HSEsol predicts that BiSbAs2 in R3m has a theoretical Eg of 0.0 eV.
r²SCAN predicts that Ga2SbBi in I-42d has an elastic tensor component C44 of 36.99 GPa, a Poisson's ratio (Voigt–Reuss–Hill average) of 0.245, a longitudinal sound velocity vl (polycrystalline) of 3.674 km s⁻¹, an aggregate shear-wave velocity VS of 2.136 km s⁻¹ and a ΘD (elastic) of 226.2 K.
GGA-PBEsol gives MgCd4S4Se in R3m (+0.8% biaxial strain in the (11-20) plane) (remark: doubtful) a mean clamped-ion dielectric constant of 6.176 and an orientationally averaged refractive index in the long-wavelength limit of 2.485.
r²SCAN gives ordered Cd0.75Zn0.25O in P-43m a theoretical Eg of 0.2 eV. Measurements on Cd0.75Zn0.25O (alloy, Fm-3m) find an optical gap of 2.8 eV.
SOGGA gives ZrTl2F6 in P-3m1 (at 7.5 GPa) an ε(0) of 16.
HSE gives InZrSc in Cmcm (remark: doubtful: a missing or small moment may come from starting with too little spin, or none) an average DOS within approximately ±0.4 eV of the Fermi level of 0.957 states/eV per atom.
GGA-PBEsol predicts that In3NAs2 in P3m1 has an average DOS within approximately ±0.2 eV of the Fermi level of 0.135 states/eV per atom.
GGA-PBEsol predicts that BaSr3Li3AgAs4 in Cm has a density of 4.768 g/cc, an average nearest-neighbor distance ⟨dNN⟩ of 2.808 Å, a lattice constant a of 18.26 Å, a lattice constant b of 4.495 Å, a unit-cell parameter c of 7.767 Å and a lattice parameter β (conventional cell) of 115.1 deg.
HISS gives AlNi2Ta in Fm-3m (on the lattice of HfNi2Al) a theoretical Eg of 0.0 eV. Experiment gives unstrained AlNi2Ta (Heusler, Fm-3m) a band gap of 0 eV (a metal, no gap).
optB88-vdW gives In2SrP2 in R-3m a formation energy per atom of -0.7 eV atom⁻¹.
RPA@r²SCAN predicts that ordered Sn0.5Ge0.5 in P4/nmm (remark: doubtful: it includes the strain energy of another functional's geometry) has a formation energy per atom of 0.3 eV atom⁻¹.
r²SCAN predicts that In2ZnCu2Se4S in Cm has a mean interatomic distance between sulfur and its 4 nearest neighbouring atoms of 2.349 Å and a mean interatomic distance between selenium and its 4 nearest neighbouring atoms of 2.522 Å.
rSCAN gives GaIn3P2Sb2 in Pmm2 a formation energy per atom of -0.3 eV atom⁻¹.
r²SCAN+rVV10 gives Al5Ru in I4/mcm a formation energy per atom of -0.3 eV atom⁻¹.
GGA-PBEsol predicts that Pd2PtHf in P4/mmm has an average DOS within approximately ±0.2 eV of the Fermi level of 0.178 states/eV per atom, an average electron speed at the Fermi level of 3.481 10⁵ m/s, a G_VRH of 104.5 GPa, an E_Hill of 271.5 GPa, an elastic tensor component C11 of 332.4 GPa and an elastic tensor component C12 of 182.7 GPa.
DFT-LDA predicts that GaIBr in C2/m has a reciprocal of the direction-averaged inverse hole effective mass of 0.618 m₀, a G_VRH of 7.85 GPa, an E_Hill of 20.14 GPa, a max. Γ phonon freq. (computed cell) of 296.3 cm⁻¹ and a Poisson's ratio (Voigt–Reuss–Hill average) of 0.283.
optPBE-vdW gives hcp zirconium a volume per atom of 23 Å^3/atom. When it is measured, the volume is 23.28 Å³/atom (diffraction).
DD-r²SCANH predicts that C in Fd-3m (+4.5% shear strain between [110] and [001]) has a theoretical Eg of 5.4 eV. When C (diamond, Fd-3m) is measured, the band gap is 5.45 eV (undoped).
HSE gives chalcopyrite zinc silicon nitride an electron band mass of 0.36 m₀.
HSE predicts that L12 PtMn3 in Pm-3m (+1.2% uniaxial strain along [110]) has an average DOS within approximately ±0.2 eV of the Fermi level of 0.411 states/eV per atom, a spin polarisation near the Fermi level of -33.67 %, a highest spin moment of any atom of 4.365 Bohr magnetons, a ΔE vs. the undeformed cell of 0.395 meV per atom and a longitudinal stress in uniaxial tension (+) or compression (−) of 0.729 GPa. Experiment gives unstrained PtMn3 (cubic, Pm-3m) an ordered moment of 3 μB (for Mn, 77 K).
r²SCAN gives Zn2Au2LaMg in P-3m1 a lowest optical phonon frequency at Γ (imaginary shown as negative) of 56.63 cm⁻¹.
r²SCAN+rVV10+SOC gives Ta3Mn3Ir3Al2Tl in Imm2 (-2.25% biaxial strain in the (001) plane, other dimensions held) a ΔE vs. the undeformed cell of 27.48 meV per atom and a direction-averaged in-plane stress σip (positive for tension) of -14.22 GPa.
r²SCAN predicts that Ga2LiRbS4 in I-4 (+1% biaxial strain in the (100) plane) has a lowest optical phonon frequency at Γ (imaginary shown as negative) of 54.42 cm⁻¹.
r²SCAN gives Na2KH3F6 in C2/m an electron band mass of 0.63 m₀.
SevenNet-l3i5 (machine-learned potential) gives InAgTi5Zr in Pmm2 a G_VRH of 21.42 GPa, an E_Hill of 60.30 GPa, a max. Γ phonon freq. (computed cell) of 207.0 cm⁻¹, an energy relative to the composition-weighted average of Zr6AgIn and Ti6AgIn in their Pm-3 forms of 16.82 meV per atom, a Poisson's ratio (Voigt–Reuss–Hill average) of 0.407 and a longitudinal sound velocity vl (polycrystalline) of 4.681 km s⁻¹.
rVV10 gives Zr3S4Se2 in C2/m a formation energy per atom of -1.6 eV atom⁻¹.
r²SCAN-L predicts that Cu2PtNiSr4P4 in Imm2 (+2% biaxial strain in the (001) plane) has a theoretical Eg of 0.0 eV.
PET-OMat-S (machine-learned potential) predicts that Nb5Au in P4/mmm has a lowest optical phonon frequency at Γ (imaginary shown as negative) of 58.56 cm⁻¹.
DD-RSH-CAM predicts that TaLaSrBaO6 in R3 has a theoretical Eg of 6.4 eV.
PET-MAD-S 1.6+D3(BJ) (machine-learned potential) gives Ba3RaF8 in Pm-3m an aggregate shear-wave velocity VS of 2.223 km s⁻¹ and a ΘD (elastic) of 272.0 K.
GGA-PBEsol predicts that Ru2Sc3Si in P4/mmm has a bulk resistivity × MFP, basal plane of 10.59 10⁻¹⁶ Ω m², a bulk resistivity × MFP, c direction of 28.08 10⁻¹⁶ Ω m², a Poisson's ratio (Voigt–Reuss–Hill average) of 0.293, a longitudinal sound velocity vl (polycrystalline) of 6.037 km s⁻¹, an aggregate shear-wave velocity VS of 3.268 km s⁻¹ and a ΘD (elastic) of 428.8 K.
HSE06+D3(BJ) gives ZrS3 in P21/m a theoretical Eg of 1.9 eV. As measured, it has a band gap of 2.0 eV (roughly, at an unstated temperature).